Computed values

When the reaction Hf* + CH3OH(g) → Hf(OCH3)* + H* (on O) at a top Hf atom (originally bonded to 5 O) on clean a-HfO2 (1.19 nm² surface cell) is calculated with HSE06-D3(BJ)//r2SCAN+rVV10 (remark: not checked against measurements; one patch of a glass that a learned potential made), the ligand uptake energy (negative = exothermic) is -2.42 eV.
We ran r2SCAN+rVV10//PBE0-D3(BJ) on the gas-phase reaction CoH(PF3)4 → CoH(PF3)3 + PF3 (remark: the same calculation in ωB97M-V missed its lab check) and found that its ΔH_r(T = 298 K) is 219.3 kJ/mol.
When LaScO3 with the perovskite structure ((001) layer biaxially strained by +1%, P21/m space group, pseudocubic a axis no longer than b) is calculated with PBEsol on r2SCAN+rVV10 geometries (remark: not checked against measurements), the ⟨Z*_aa⟩ of La is 4.31 e, the mean La BEC along b is 3.95 e, the mean lanthanum Born dynamical charge along c is 4.28 e, the ⟨Z*_aa⟩ of Sc is 4.03 e, the mean Sc BEC along b is 4.01 e and the mean scandium Born dynamical charge along c is 4.12 e.
We ran r2SCAN-D4//PBE0-D3(BJ) on the gas-phase reaction SeI2 + NH3 → SeI(NH2) + HI (remark: not checked against measurements; the saddle lies below the separated products; the barrier from the reactants' complex may be much higher) and found that its H_TS − ΣH(separated reactants) at 298 K, one step is 52.0 kJ/mol.
We ran r2SCAN+rVV10 on the reaction Si-O + NH3 → Si-NH2 + H-O of one molecule with one Si-O bond in borophosphosilicate glass with three B and two P to 14 Si (modelled as Si28B6P4O75) (at one 1.63 Å bond picked for a low transition state, with the attacked Si bonded to 4 O, and the leaving O to 1 P and 1 Si at an angle of 151° to the bond) (remark: this method missed its lab check on reaction energies; the glass is a bond-switching model) and found that its Gibbs free energy of reaction at 25 °C with each gas at 1 bar is 0.46 eV, its Gibbs free energy of reaction at 400 °C with each gas at 1 bar is 1.09 eV and its Gibbs free energy of reaction at 900 °C with each gas at 1 bar is 1.88 eV.
When SiHCl3 adsorbed on a-SiO2 in the dried state (surface concentration of free OH: 1.4/nm²) with Si sites that are strained and exposed (surface cell area 1.45 nm², p = 10 Pa) is calculated with transition-state theory on rev-vdW-DF2//r2SCAN+rVV10 (remark: not checked against measurements; one patch of a glass that a learned potential made; the slab has a lower form), the log10 θ_mol,eq (fractional, non-reactive) at 250 °C is -7.9.
We ran r2SCAN on PBEsol geometries on antisite disorder in IrSi [Pnma] (long-range order parameter 0.76, where 1 is ordered and 0 random) (remark: the lattice partly rebuilt itself on relaxing; a cell changed shape, which a film might not allow) and found that its rough proportion of the projected density of states (PDOS) at the Fermi energy due to silicon is 11 % and its rough proportion of the projected density of states (PDOS) at the Fermi energy due to iridium is 89 %.
We ran DLPNO-CCSD(T)/CBS//B3LYP-D4 plus ωB97M-V/SMD solvation with no outer waters on the reaction [GeF3(OH)3]²⁻ + HF ⇌ [GeF4(OH)2]²⁻ + H2O in aqueous solution (remark: not checked against measurements, and ωB97M-V/SMD's mean absolute error on binding constants is 8.1 log units) and found that its decadic logarithm of K_eq at 25 °C is 9.3.
When [Zn(C2H3N3)(H2O)5]²⁺ dissolved in water (octahedral, singlet, ligand bound by 1 ring N, protonated at ring N; ligand, in any protonation state: 1,2,4-triazole) is calculated with B3LYP-D4/C-PCM with no outer waters, the Zn–N_ring bond distance is 2.074 Å, the distance from Zn to the nearest coordinated water oxygen is 2.146 Å and the greatest zinc–oxygen bond length to an aqua ligand is 2.154 Å.
We ran DFT (PBEsol) on the P21/c monoclinic phase of HfO2 with Al dopants at 6.25% of cation sites and charge-neutralizing O vacancies at 1.56% of sites (Hf30Al2O63 SQS supercell, one configuration, matched to the polar phase's (001) plane at +1% biaxial strain, own lowest-energy orientation) (remark: not checked against measurements) and found that its min(a_pc, b_pc, c_pc) is 5.048 Å, its median of the three pseudocubic lattice parameters is 5.138 Å and its longest pseudocubic lattice parameter is 5.271 Å.
When the reaction [C5H7O2]* + Hf(NEtMe)4 → NEtMe* + [C5H7O2]Hf(NEtMe)3* (Hf(NEtMe)4 = tetrakis(ethylmethylamido)hafnium) at a full inhibitor layer of acetylacetone (enol) (bound by Hacac → C5H7O2* + ½ H2; 2.7 per nm²) on bare W(110) (1.48 nm² cell, gas at 10 Pa) is calculated with transition-state theory on rev-vdW-DF2//r2SCAN+rVV10 (remark: not checked against measurements; from a constrained structure, not a true saddle; the final products' energy is unknown; with estimated vibrations), the lg(r_net / s⁻¹) per site, competing pathways excluded, T = 150 °C is -58.1, the lg(r_net / s⁻¹) per site, competing pathways excluded, T = 250 °C is -48.4 and the lg(r_net / s⁻¹) per site, competing pathways excluded, T = 350 °C is -41.7.
We ran BEEF-vdW on rescaled rev-vdW-DF2 geometries on Ni/Si-terminated NiSi(010) with one Ni atom 3.3 Å below the surface replaced by Zn (lattice constants ordered b < a < c) (remark: the same calculation in rev-vdW-DF2 missed its lab check on pure metals) and found that its reaction energy for substituting Zn for Ni, consuming solid Zn and forming ferromagnetic solid Ni is 2.02 eV and its segregation energy ΔE_seg referenced to a like site 5.0 Å beneath the surface (negative values favour this site) is -0.05 eV.
We ran optB88-vdW//rev-vdW-DF2 on the VSi2(10-12) surface [P6222, no. 180] (outer planes as cut: VSi/V/VSi/Si at depths of 0.0/0.4/0.8/1.2 Å) (remark: not checked against measurements) and found that its work function φ is 4.3 eV. As measured, VSi2 (P6422) has a work function of 4.63 eV (photoemission in ultrahigh vacuum).
We ran HSE06 on r2SCAN geometries on an O atom (bonded to 1 In, 1 Ga and 1 Zn at 1.83 to 2.12 Å) in amorphous oxide with a metal composition of In:Ga:Zn = 1:1:2 (pristine structure from quench run 3) (remark: such values missed their lab check; a learned potential made the glass) and found that its nuclear quadrupole coupling constant C_Q of ¹⁷O is 5.78 MHz.
When a surface Ti atom (bonded to 5 N, and to N of the adsorbate; 0.1 Å below the adsorbate-free surface's top heavy atom) beside intact adsorbed NH3 on bare TiN(100) (coverage 0.86 per nm²) is calculated with r2SCAN ΔSCF on r2SCAN+rVV10 geometries (remark: its lab check passed, but had no case like this; its calibration, in a metal, may not carry over), the Ti 2p3/2 core-level binding energy (CLBE, Fermi-level reference, aligned to one measured peak) is 454.88 eV.
When the gas-phase ion-pair formation e⁻ + SiBr2 → SiBr⁺ + Br⁻ + e⁻ is calculated with B2GP-PLYP-D3(BJ)//ωB97X-D3(BJ) (remark: not checked against measurements), the thermochemical reaction threshold ΔE(0 K) is 7.65 eV.
We ran r2SCAN on r2SCAN+rVV10 geometries on a freestanding (001)-oriented Hf0.5Zr0.5O2 thin film 6 cation layers thick, cut from the ferroelectric orthorhombic Pca2_1 phase (polar axis c, Hf and Zr in alternate planes, 1×2 cell, with 2 × (OH⁻ added on the positive face and H⁺ added on the negative face), doped with 1 Si for Hf per 53 Å² cell, dopants in the outermost cation layer at the polarization's positive face) (remark: not checked against measurements; sensitive to the arrangement of H) and found that its change in E_vac(positive polar face) − E_vac(negative polar face) due to doping is -0.15 eV.
When ClF3/r-TiO2(110) (clean) (adsorbed as the whole molecule, 0.87 per square nanometre) is calculated with r2SCAN+rVV10 (remark: not checked against measurements; depends on the slab's thickness; at best metastable, as a reacted form is lower in r2SCAN+rVV10), the adsorption energy, defined as E(adsorbate/surface) − E(surface) − E(free adsorbate) is -0.93 eV.
When oxygen vacancy (V_O) close to the interface between amorphous HfO2 and amorphous Al2O3 (site in the amorphous Al2O3 film, 0.3 Å off interface 2, bonds to 1 aluminum and 2 hafnium) is calculated with HISS (remark: one site in one model; the glass itself may hold the carrier; the defect moves or rebonds away from this site; not converged with the cell's size; a lower structure may be missing; the same calculation in HSE06 missed its lab check), the +2/0 CTL referenced to the VBM of amorphous HfO2 is 5.46 eV.
We ran HSE06-D3(BJ)//r2SCAN+rVV10 on the reaction Cu* + Cl* + 2 CNCH3(g) → Cu vacancy + CuCl(CNCH3)2(g) at a top Cu atom (originally bonded to 3 Cl) on CuCl(110) (1.60 nm² surface cell) (remark: not checked against measurements; the whole slab distorted, so it may not be the real surface) and found that its net reaction energy per atom removed is 0.43 eV.
We ran LC-ωPBE-D3(BJ)/SMD//B3LYP-D4 on the aqueous HCl + Zr(OH)3(OSi(OH)3) reaction that gives Si(OH)4 + ZrCl(OH)3 (1 M undissociated species in pure water, implicit solvent only) (remark: checked against only a few measurements) and found that its Gibbs free energy of reaction at 25 °C is -24.3 kJ/mol.
When Au_Si in diamond cubic Si [Fd-3m, no. 227] (charge +1, spin 1, about Cs symmetry, nucleus: Si with 3 Si at 2.33 to 2.38 Å and 1 Au at 2.44 Å, 2.44 Å from the atom with the most spin, mean of 2 alike) is calculated with r2SCAN on HSE06 geometries (remark: the ground state is unsure), the site spin magnetisation (Voronoi-cell integration) is 0.213 electrons.
When oxygen-deficient Al-doped rutile TiO2 (2 Ti-site Al and 1 O vacancy in 16 f.u.) (lowest arrangement found, (101) film strained 50% of the way to the lattice of MoO2, space group P1, the ideal rutile cell's axes, single domain at 0 K and fixed strain) is calculated with r2SCAN+rVV10 with PBEsol's Born charges and ε∞ (remark: this method missed its lab check; the rutile cell can't hold a distortion that may lower it; for one orientation of the dopants; the cell is polar, so this may be a frozen ferroelectric's response; undoped rutile TiO2 comes out much too soft), the lowest principal static dielectric constant is 75.0, the middle eigenvalue of the static dielectric tensor is 81.4 and the largest eigenvalue of the static dielectric tensor is 215.
We ran PBEsol on HSE06 geometries on As_N in w-AlN (charge +1, spin 1/2, about C3v symmetry, nucleus: N with 4 Al at 1.88 to 1.91 Å, 3.19 Å from the atom with the most spin, mean of 3 alike) and found that its ¹⁴N Fermi contact hyperfine constant is 3.74 MHz, its ¹⁴N dipolar HFCC A_dip (A∥ = A_iso + 2A_dip) is 2.42 MHz, its ¹⁴N NQCC is 0.25 MHz and its site spin magnetisation (Voronoi-cell integration) is 0.047 electrons.
We ran r2SCAN+rVV10 on wurtzite ZnO alloyed with Sr at 16.7% of the cation sites (zero pressure, one Zn40Sr8O48 SQS) and found that its ECN of Zn is 4.0, its average first-shell bond length of Zn is 1.979 Å, its ECN of Sr is 4.1, its average first-shell bond length of Sr is 2.363 Å, its ECN of O is 3.6 and its average first-shell bond length of O is 1.993 Å.
We ran scalar-relativistic Hartree-Fock on a single gas-phase pair of neutral Fe and Kr atoms (lowest state found, classical two-body scattering using the repulsive portion of V(R), COM collision energy) (remark: not checked against measurements) and found that its cross section for momentum transfer at an energy of 100 eV is 4.01 Å², its cross section for momentum transfer at an energy of 300 eV is 2.42 Å², its cross section for momentum transfer at an energy of 1000 eV is 1.30 Å² and its cross section for momentum transfer at an energy of 3000 eV is 0.650 Å².
We ran CCSD(T)//ωB97X-D3(BJ) on dissociative ionization of gas-phase SnH2Cl2 by electron impact to give SnHCl2⁺ + H + 2e⁻ (remark: not checked against measurements) and found that its thermochemical reaction threshold ΔE(0 K) is 11.28 eV.
When the Σ21 (4-21)[11-2] symmetric tilt grain boundary in bcc Ta is calculated with DFT (PBEsol) (remark: the same calculation in r2SCAN missed its lab check), the grain-boundary energy, γ_GB is 1.502 J/m2.
We ran PBEsol + Landauer transport on the Cu-doped Σ19 (116)[1-10] symmetric tilt grain boundary of bcc Mo (replacing Mo, 1.63 solute atoms per nm²) (remark: the same calculation in r2SCAN missed its lab check on pure metals' clean boundaries; may not be converged) and found that its solute contribution to the specific grain boundary resistance is -0.042 fΩ m², its Sharvin-corrected specific resistance is 0.778 fΩ m², its mean electron reflectivity is 49.7 % and its Landauer G/A is 0.6391 ×10¹⁵ S/m².
When the O atom (of those within 4 Å) whose 1s level changes most at an O vacancy holding two H (charge 0) in amorphous In2O3 is calculated with r2SCAN meta-GGA (remark: such values missed their lab check; a learned potential made the glass; some sites aren't minima in HSE06; some sites include a lasting rearrangement of the glass), the average absolute ¹⁷O quadrupole coupling constant C_Q for 4 sites is 3.75 MHz, the minimum magnitude of the ¹⁷O quadrupolar coupling constant C_Q over 4 sites is 2.67 MHz, the maximum absolute nuclear quadrupole coupling constant C_Q of oxygen-17 among 4 sites is 5.52 MHz and the 1σ dispersion in the magnitude of C_Q (e²qQ/h) for ¹⁷O over 4 sites is 1.23 MHz.
We ran r2SCAN on r2SCAN+rVV10 geometries on a free-standing (010) film of 6 cation layers cut from polar orthorhombic (Pca21) Hf0.5Zr0.5O2 (polar axis c, Hf and Zr in alternate planes, with 1 HCl taken up on each face per 27 Å² cell) (remark: not checked against measurements) and found that its E_surf (mean of both faces, relative to the crystal and free HCl at 0 K) is 0.7 J/m2, its E − E_ref (ref.: bulk monoclinic P21/c with isolated HCl at 0 K) is 258.9 meV per cation, its parent-crystal ΔE vs. bulk monoclinic (P21/c) is 54.6 meV per cation and its reaction energy per HCl taken up by the bare film (negative if exothermic) is -2.026 eV.
We ran rev-vdW-DF2//r2SCAN+rVV10 on the reaction Hf(NEtMe)4 → Hf(NEtMe)3* + NEtMe* (Hf(NEtMe)4 = tetrakis(ethylmethylamido)hafnium) at a full inhibitor layer of 3-hexyne (bound by hexyne → C6H9* + ½ H2; 3.2 per nm²) on bare Ru(0001) (1.57 nm² cell) (remark: not checked against measurements; from a constrained structure, not a true saddle; the inhibitors move aside, over an unknown barrier) and found that its transition-state energy referenced to the reactants at infinite separation is 4.13 eV, its reaction barrier from the adsorbed state is 4.83 eV and its ΔE_TS = E_TS(with inhibitor) − E_TS(without inhibitor), best site on each surface is 6.45 eV.